DFT results

Measurements on BiFeO3 (R3c) find a work function of 4.8 eV. According to DFT (PBEsol), BiFeO3 (11-20) (space group R3c) (thickness t = 10.9 Å) (remark: not the ground state) has an electron work function of 4.79 eV. In the lab, LiAg (CsCl type, Pm-3m) shows a density of 5.99 g/cm³. At the DFT (PBEsol) level, LiAg (space group P4/mmm) shows a calculated density of 6.291 g/cc, an average nearest-neighbor distance of 2.700 Å, a mean bond length at the Li site for 12-fold coordination of 2.836 Å and a mean bond length at the Ag site for 12-fold coordination of 2.836 Å. According to DFT (PBE), the (0001) surface of Sc2O3 (space group R-3c) (9.6 Å film) has an electron affinity χ of 3.84 eV. According to DFT (PBE), the (100) surface of MnVO4 (space group Pmn21) (7.2 Å film) has a N(E) within ~0.2 eV of E_F of 0.198 states/eV per atom, an electron spin polarization in an energy window around E_F of 93.70 % and a maximum spin magnetic moment on a single atom of 2.963 μ_B. At the revPBE+D3 level, gallium-site tin (Sn_Ga) (site 1 of 4) in ordered Ga0.5Al0.5As0.375Sb0.625 (space group P1) (1 out of 8) shows a calculated gap between the highest occupied and lowest unoccupied levels of 0.000 eV. When NiAl (Pm-3m) is measured, the volume is 11.96 Å³/atom (diffraction). According to PET-OMat-S (machine-learned potential), NiAl (space group R-3m) has an atomic volume of 12.6 Å^3/atom. According to DFT (PBEsol), a neutral zinc vacancy (V_Zn) (site 2 of 3) in ordered Cd0.4Zn0.6S0.6Te0.4 (space group R3m) (supercell size: 30 atoms) (remark: doubtful) has a net spin magnetic moment per cell of 0.472 μ_B and a maximum spin magnetic moment on a single atom of 0.038 μ_B. According to DFT (PBEsol), Au substituting for Pt in pyrite-type PtSb2 (space group Pa-3) (1 in 8) has a N(E) within ~0.4 eV of E_F of 0.241 states/eV per atom.